Calculated properties

## rock-salt BaO (Fm-3m)
HSE06 results
calculated band gap: 3.30 eV
observed: band gap 3.95 eV

## RbNa2Al4Ti6N13 (P3m1)
r²SCAN+rVV10 results
calculated band gap: 0.00 eV

## orthorhombic ordered Cs0.5Rb0.5Hf2Zr2N5 (Pmc21)
r²SCAN+rVV10 results
formation energy: -1.76 eV per atom

## orthorhombic WCoB (Pnma), interstitial H (H(i))
r2SCAN results
binding energy of one added H atom: -1.00 eV
volume that one added H atom takes up: 2.2 Å³
change of the cell's net moment with one H atom added: 0.00 μB

## triclinic MgNiIn4Al4F30 (P-1)
HSE06 results
calculated band gap: 3.39 eV

## hexagonal ordered CaTe0.5Se0.5 (P63/mmc)
r²SCAN+rVV10 results
density: 4.10 g/cm³
cohesive energy: 4.47 eV/atom

## monoclinic Cu5Sn4 (C2), slab: large
r2SCAN results
adsorption energy of H by r2SCAN: 0.04 eV
adsorption energy of H less that of CO by r2SCAN: 0.87 eV

## trigonal InNbMoO7 (P-3)
r²SCAN+rVV10 results
formation energy: -2.25 eV per atom